{"formula": "YCrO3", "sg": "Pnma", "case": "-2% biaxial strain in the (100) plane", "xc": "r2SCAN", "remark": "not the ground state", "net magnetic moment μ [μ_B/atom]": 0.60}
{"formula": "FeCo4Ni3", "sg": "P3m1", "case": "+1.8% shear strain between [11-20] and [1-100]", "xc": "TPSS", "net magnetic moment μ [μ_B/atom]": 1.37}
{"formula": "orthorhombic Mn-Al-Ga compound Mn₂AlGa₂", "sg": "Cmmm", "xc": "r2SCAN", "net magnetic moment μ [μ_B/atom]": 1.29}
{"formula": "PdFe", "sg": "Pm-3m", "case": "at 7.5 GPa", "experiment": "PdFe (alloy, Fm-3m) at ambient pressure: saturation moment per atom 1.685 μB (magnetic induction)", "xc": "PW91", "net magnetic moment μ [μ_B/atom]": 1.69}
{"formula": "Na2Mn3VO8", "sg": "R-3m", "xc": "TPSS", "net magnetic moment μ [μ_B/atom]": 0.72}
{"formula": "rhombohedral titanium tantalum oxide TiTaO₄", "sg": "R3̄m", "xc": "BLYP", "net magnetic moment μ [μ_B/atom]": 0.16}
{"formula": "monoclinic hafnium titanium vanadium oxide HfTi₂VO₈", "sg": "P2", "case": "uniaxially strained by +1% along [010]", "xc": "PBE", "net magnetic moment μ [μ_B/atom]": 0.08}
{"formula": "Cs2LiMn3F12", "sg": "R-3m", "xc": "r2SCAN", "net magnetic moment μ [μ_B/atom]": 0.22}
{"formula": "orthorhombic V₂CaAs₂O₁₀", "sg": "Fdd2", "xc": "PBE+U", "net magnetic moment μ [μ_B/atom]": 0.13}
{"formula": "orthorhombic FeCaOS", "sg": "Cmc2₁", "case": "biaxially strained by -1.5% in the (001) plane", "xc": "PBE", "net magnetic moment μ [μ_B/atom]": 0.00}
{"formula": "Hf2TiVO8", "sg": "C2/m", "xc": "PBEsol", "net magnetic moment μ [μ_B/atom]": 0.08}
{"formula": "Sr2CrMnO5", "sg": "Ima2", "xc": "r2SCAN", "net magnetic moment μ [μ_B/atom]": 0.78}
{"formula": "tetragonal Ti-Cu-Ni compound Ti₄Cu₅Ni", "sg": "P4/mmm", "xc": "PBE", "net magnetic moment μ [μ_B/atom]": 0.29}
{"formula": "vanadium tin sulfide VSnS₄", "case": "nanosheet, -2% in-plane uniaxial strain perpendicular to the shortest lattice vector", "xc": "HSE06", "net magnetic moment μ [μ_B/atom]": 0.17}
{"formula": "monoclinic CoSr₂B₂O₆", "sg": "P2₁/c", "xc": "PBE+U", "net magnetic moment μ [μ_B/atom]": 0.00}
{"formula": "trigonal copper cadmium tin oxide Cu₂CdSnO₄", "sg": "P3̄m1", "case": "pressurized to 8 GPa", "xc": "PBEsol+D3(BJ)", "net magnetic moment μ [μ_B/atom]": 0.00}